DFT results

rev-vdW-DF2 predicts that L10 AuCu (P4/mmm) (under uniaxial strain of +0.8% in the [110] direction) has a mean atomic volume of 15 Å³ per atom. As measured, unstrained AuCu (P4/mmm) has a volume of 14.39 Å³/atom (diffraction).